Calculated properties

the manganese indium fluoride MnIn2F6 [P-1, No. 2] was studied in r²SCAN+U, where its root-mean-square displacement of Mn along one axis at 298 K equals 0.103 Å, its root-mean-square displacement of In along one axis at 298 K equals 0.101 Å and its root-mean-square displacement of F along one axis at 298 K equals 0.122 Å. Within r2SCAN, the strontium bismuth rhodium oxide Sr3BiRhO6 [R-3c, No. 167] (T = 600 K) is found to have a κ_L of 1.8 W/m·K, an isotopically pure lattice thermal conductivity of 1.8 W/m·K, a lattice thermal conductivity κ_L for 100 nm grains of 1.6 W/m·K, a phononic thermal diffusivity of 0.68 mm²/s, a volumetric heat capacity at constant volume of 2.72 MJ/(m³ K) and a mode-heat-capacity-weighted average anharmonic linewidth as a percentage of frequency of 5.4. Within r2SCAN, double perovskite LiNd2OsO6 (T = 600 K) is found to have a single-grain lattice thermal conductivity κ_l (a axis, 100 nm grain) of 1.7 W/m·K, a phonon thermal conductivity in the b direction inside one 100 nm grain of 1.5 W/m·K and an intragranular κ_lat along the c axis (grain size 100 nm) of 1.8 W/m·K. Nb3Au2 intermetallic [I4/mmm, No. 139] was studied in PBEsol + spin-orbit coupling, where its a-axis resistivity at 300 K equals 24 μΩ·cm and its c-axis resistivity at 300 K equals 40 μΩ·cm. Sc2V2O7 [P-1] was studied in r²SCAN+U and HSE06, where its clamped-ion dielectric permittivity ε(∞) equals 4.74, its phonon contribution to the static permittivity equals 16.3, its refractive index (RI) equals 2.18, its birefringence magnitude equals 0.362, its sub-gap reflectivity R equals 0.137 and its electronic polarizability α_e equals 18.6 Å³ per formula unit. C1 N1 [Pnnm, No. 58] was studied in r2SCAN, where its phonon cutoff frequency equals 1414 cm⁻¹, its ω_LO,max at Γ equals 1413 cm⁻¹, its centroid of the phonon DOS equals 894 cm⁻¹, its Θ_D from the first moment of the phonon DOS equals 1715 K, its largest gap in the phonon spectrum equals 0 cm⁻¹ and its zero-point energy correction equals 166.2 meV atom⁻¹. Mg2TaN3 [C2/c] was studied in HSE06, where its clamped-ion dielectric permittivity ε(∞) equals 5.29, its refractive index (RI) equals 2.30, its birefringence magnitude equals 0.313, its sub-gap reflectivity R equals 0.155 and its electronic polarizability α_e equals 10.3 Å³ per formula unit. F1 In1 Mo1 O4 [C2/m, No. 12] was studied in r2SCAN, where its clamped-ion dielectric permittivity ε(∞) equals 2.91, its phonon contribution to the static permittivity equals 3.08, its refractive index (RI) equals 1.71, its birefringence magnitude equals 0.078, its sub-gap reflectivity R equals 0.068 and its electronic polarizability α_e equals 11.1 Å³ per formula unit. the molybdenum telluride MoTe2 [P-6m2, No. 187] was studied in r²SCAN + spin-orbit coupling (remark: The undoped crystal's own electrons and holes change the coefficient by 10 μV/K or more up to 10¹⁹ per cm³ at 900 K, and the second set's often at heavier doping and lower temperature too. Those values hang on the gap, and on giving electrons and holes the same relaxation time. r2SCAN usually makes a gap too narrow. HSE06 gives these bands a gap of 1.17 eV), where its intrinsic Seebeck coefficient at 600 K equals -288 μV/K and its intrinsic Seebeck coefficient at 900 K equals -185 μV/K. Ga1 I3 O9 [P6_3, No. 173] was studied in r2SCAN, where its α_e equals 1.99, its conduction-band polaron binding energy equals 120 meV, its effective mass of the electron polaron equals 1.3 m₀ and its average LO phonon energy equals 59 meV. Within HSE06 + spin-orbit coupling, holes in yttrium bismuth tin oxide YBiSn2O7 [Imma, No. 74] is found to have a Seebeck coefficient at 900 K and a carrier concentration of 1e+18 cm⁻³ of 706 μV/K, a Seebeck coefficient at 900 K and a carrier concentration of 1e+19 cm⁻³ of 508 μV/K, a Seebeck coefficient at 900 K and a carrier concentration of 1e+20 cm⁻³ of 314 μV/K and a Seebeck coefficient at 900 K and a carrier concentration of 1e+21 cm⁻³ of 150 μV/K. Within HSE06, Ge2 O7 Sr1 Ti1 [C2, No. 5] is found to have a clamped-ion dielectric permittivity ε(∞) of 3.68, a refractive index (RI) of 1.92, a birefringence magnitude of 0.044, a sub-gap reflectivity R of 0.099 and an electronic polarizability α_e of 15.9 Å³ per formula unit. Within r2SCAN, W2N [P63/mmc] is found to have a λ_e-ph of 0.60, a share of the total EPC constant due to the three lowest-frequency phonon branches of 30 %, a T_c of 3.3 K, a superconducting critical temperature T_c (anisotropic calculation) of 3.7 K, a McMillan T_c of 3.7 K and an Allen-Dynes superconducting critical temperature of 3.8 K. Electrons in chalcopyrite CdSiAs2 was studied in HSE06 + spin-orbit coupling, where its maximum power factor per unit relaxation time (PF/τ) at 300 K equals 11 ×10¹⁰ W/(m K² s), its maximum power factor per unit relaxation time (PF/τ) at 600 K equals 43 ×10¹⁰ W/(m K² s) and its maximum power factor per unit relaxation time (PF/τ) at 900 K equals 84 ×10¹⁰ W/(m K² s). the potassium lithium manganese oxide KLiMnO2 [C2/m, No. 12] (T = 300 K) was studied in r²SCAN+U, where its κ_L equals 2.6 W/m·K, its isotopically pure lattice thermal conductivity equals 2.6 W/m·K, its lattice thermal conductivity κ_L for 100 nm grains equals 2.2 W/m·K, its phononic thermal diffusivity equals 1.0 mm²/s, its volumetric heat capacity at constant volume equals 2.54 MJ/(m³ K) and its mode-heat-capacity-weighted average anharmonic linewidth as a percentage of frequency equals 3.6. Ge1 In2 Se1 [I-42d, No. 122] was studied in r²SCAN+rVV10, where its mean linear expansion coefficient α at 100 K equals 3.8 10⁻⁶/K, its mean linear expansion coefficient α at 200 K equals 6.2 10⁻⁶/K, its mean linear expansion coefficient α at 300 K equals 6.8 10⁻⁶/K, its mean linear expansion coefficient α at 400 K equals 7.1 10⁻⁶/K, its mean linear expansion coefficient α at 500 K equals 7.2 10⁻⁶/K and its mean linear expansion coefficient α at 700 K equals 7.3 10⁻⁶/K. the cesium silver iodide Cs2AgI3 [Pnma, No. 62] was studied in r²SCAN+rVV10 (remark: without LO-TO splitting), where its highest phonon wavenumber at q = 0 (without LO–TO splitting) equals 116 cm⁻¹. Within r2SCAN, the barium iridium oxide Ba4Ir3O10 [Cmce, No. 64] is found to have a calculated total gap width in the non-metallic spin channel of 0.76 eV. Within r2SCAN, wurtz-stannite AgCd2GaS4 is found to have a S rms displacement ⟨u²⟩^(1/2) per Cartesian component at 0 K of 5.3 pm, a S rms displacement ⟨u²⟩^(1/2) per Cartesian component at 300 K of 11.4 pm, a Ga rms displacement ⟨u²⟩^(1/2) per Cartesian component at 0 K of 4.4 pm, a Ga rms displacement ⟨u²⟩^(1/2) per Cartesian component at 300 K of 10.4 pm, an Ag rms displacement ⟨u²⟩^(1/2) per Cartesian component at 0 K of 5.5 pm and an Ag rms displacement ⟨u²⟩^(1/2) per Cartesian component at 300 K of 17.1 pm. Within r²SCAN+rVV10 and r²SCAN, As1 Ba2 Mg1 Sb1 [Cmc2_1, No. 36] is found to have an elastic stiffness constant C11 of 75.9 GPa, an elastic stiffness constant C12 of 24.1 GPa, an elastic stiffness constant C13 of 22.7 GPa, an elastic stiffness constant C22 of 55.5 GPa, an elastic stiffness constant C23 of 27.3 GPa and an elastic stiffness constant C33 of 37.5 GPa. Within r²SCAN + spin-orbit coupling, electrons in Ba(H2PO2)2 [Ccce] is found to have a Seebeck coefficient at 900 K and a carrier concentration of 1e+18 cm⁻³ of -618 μV/K, a Seebeck coefficient at 900 K and a carrier concentration of 1e+19 cm⁻³ of -420 μV/K, a Seebeck coefficient at 900 K and a carrier concentration of 1e+20 cm⁻³ of -232 μV/K and a Seebeck coefficient at 900 K and a carrier concentration of 1e+21 cm⁻³ of -99 μV/K. Within HSE06 + spin-orbit coupling, holes in Be2 Ge1 P4 Sn1 [I-4, No. 82] is found to have a max. power factor/τ (Seebeck magnitude ≥ 100 μV/K, T = 300 K) of 9.3 ×10¹⁰ W/(m K² s) and a max. power factor/τ (Seebeck magnitude ≥ 100 μV/K, T = 600 K) of 36 ×10¹⁰ W/(m K² s). the titanium tin oxide TiSnO3 [P2_1/m, No. 11] was studied in r²SCAN+rVV10 and r²SCAN, where its α_e equals 4.24, its conduction-band polaron binding energy equals 261 meV, its Fröhlich coupling constant α for holes equals 2.78, its hole polaron stabilization energy equals 167 meV and its average LO phonon energy equals 58 meV. Holes in hafnium selenide HfSe3 [P2_1/m, No. 11] was studied in HSE06 + spin-orbit coupling, where its Seebeck coefficient at 900 K and a carrier concentration of 1e+18 cm⁻³ equals -75 μV/K, its Seebeck coefficient at 900 K and a carrier concentration of 1e+19 cm⁻³ equals 400 μV/K, its Seebeck coefficient at 900 K and a carrier concentration of 1e+20 cm⁻³ equals 250 μV/K and its Seebeck coefficient at 900 K and a carrier concentration of 1e+21 cm⁻³ equals 102 μV/K. the lithium oxide Li2O [Fm-3m, No. 225] was studied in r2SCAN, where its temperature coefficient of the valence band edge at 300 K (fixed lattice) equals 0.18 meV/K, its zero-point renormalization of the valence band maximum at fixed lattice parameters equals 357 meV and its VBM renormalization at 300 K without thermal expansion equals 375 meV. Electrons in yttrium silver bismuth sulfide Y4AgBiS8 [R3m, No. 160] was studied in r²SCAN + spin-orbit coupling, where its maximum power factor per unit relaxation time (PF/τ) at 300 K equals 5.9 ×10¹⁰ W/(m K² s), its maximum power factor per unit relaxation time (PF/τ) at 600 K equals 16 ×10¹⁰ W/(m K² s) and its maximum power factor per unit relaxation time (PF/τ) at 900 K equals 24 ×10¹⁰ W/(m K² s). YbPdGa2 intermetallic [Cmcm, No. 63] was studied in r2SCAN, where its centroid of the Yb-projected phonon DOS equals 85 cm⁻¹, its centroid of the Pd-projected phonon DOS equals 118 cm⁻¹ and its centroid of the Ga-projected phonon DOS equals 141 cm⁻¹. Within r2SCAN, the rubidium lanthanum niobium oxide RbLaNb2O7 [Imma, No. 74] (remark: has imaginary modes; without LO-TO splitting) is found to have a highest phonon wavenumber at q = 0 (without LO–TO splitting) of 940 cm⁻¹. Measurements on RbLaNb2O7 (P4/mmm) find a highest zone-centre phonon of 930 cm⁻¹ (powder, Raman). the magnesium scandium hafnium sulfide MgSc2HfS6 [R3, No. 146] was studied in r2SCAN, where its clamped-ion dielectric permittivity ε(∞) equals 7.09, its phonon contribution to the static permittivity equals 13.8, its refractive index (RI) equals 2.66, its birefringence magnitude equals 0.026, its sub-gap reflectivity R equals 0.206 and its electronic polarizability α_e equals 33.6 Å³ per formula unit. Within r²SCAN+rVV10, γ-GaSe [R3m, No. 160] (T = 600 K) is found to have a median phonon MFP for thermal transport of 54 nm, a thermal-conductivity-weighted median phonon group velocity of 2.2 km/s and a median lifetime of heat-carrying phonons of 21 ps. F6 O1 Sr4 [P4_2/nmc, No. 137] (T = 600 K) was studied in r2SCAN, where its median phonon MFP for thermal transport equals 16 nm, its thermal-conductivity-weighted median phonon group velocity equals 2.6 km/s and its median lifetime of heat-carrying phonons equals 5.2 ps. Lu1 O4 Y1 [Cm, No. 8] was studied in r2SCAN, where its root-mean-square displacement of Lu along one axis at 0 K equals 0.029 Å, its root-mean-square displacement of Y along one axis at 0 K equals 0.033 Å and its root-mean-square displacement of O along one axis at 0 K equals 0.054 Å.